First-principles data

[LDA] Sc₂Zn₃Sb₄ (P4̄3m, cubic), at 1 GPa: mean atomic volume = 27.0 Å^3/atom
[PET-OMat-S (machine-learned potential)] WO3 (P4/nmm): mean atomic volume = 14.3 Å^3/atom; vs measured: volume 13.83 Å³/atom (diffraction)
[PBE] GaAl₂P₂As (Cm, monoclinic), +2% biaxial strain in the (001) plane: mean atomic volume = 22.4 Å^3/atom
[LDA] LiNbO3-type lithium tantalate: mean atomic volume = 10.2 Å^3/atom; vs measured: volume 10.57 Å³/atom (293 K, diffraction)
[SCAN] L12 Ni₃Ge, at 2 GPa: mean atomic volume = 10.8 Å^3/atom
[PET-OMAD-S (machine-learned potential)] BiAsO₄ (bismuth(III) arsenate) (P4̄m2, tetragonal): mean atomic volume = 12.5 Å^3/atom; vs measured: BiAsO4 (P21/c): volume 13.35 Å³/atom (diffraction)
[PBE] La5Pb3 (P63/mcm), +2.4% biaxial strain in the (0001) plane: mean atomic volume = 36.3 Å^3/atom
[PET-OMat-S+D3(BJ) (machine-learned potential)] AgIn₅Te₈ (C2, monoclinic): mean atomic volume = 34.4 Å^3/atom
[MACE-MPA-0 (machine-learned potential)] Y₂HfTiO₇ (Cm, monoclinic), at 2.5 GPa: mean atomic volume = 12.6 Å^3/atom
[PBE] B₆AlP₇ (R3m, rhombohedral): mean atomic volume = 12.8 Å^3/atom
[PBE] CuGaSi (F4̄3m, cubic): mean atomic volume = 16.4 Å^3/atom
[PET-OMAD-S (machine-learned potential)] CdPb₃Te₄ (Pm3̄m, cubic), +0.8% biaxial strain in the (001) plane: mean atomic volume = 32.5 Å^3/atom
[r2SCAN] CoNi2Cu3Sn2 (Pm), -1.5% uniaxial strain along [100]: mean atomic volume = 13.1 Å^3/atom
[rigid-ion Morse (force field)] TiSi₂O₆ (C222, orthorhombic): mean atomic volume = 15.5 Å^3/atom
[EAM (force field)] Fe₂CoPt (Amm2, orthorhombic): mean atomic volume = 11.9 Å^3/atom
[r2SCAN] antifluorite potassium hexabromorhenate(IV) (Fm3̄m, cubic), +1.2% biaxial strain in the (001) plane (remark: not the ground state): mean atomic volume = 32.1 Å^3/atom; vs measured: unstrained K2ReBr6 (Fm-3m): volume 31.65 Å³/atom (diffraction)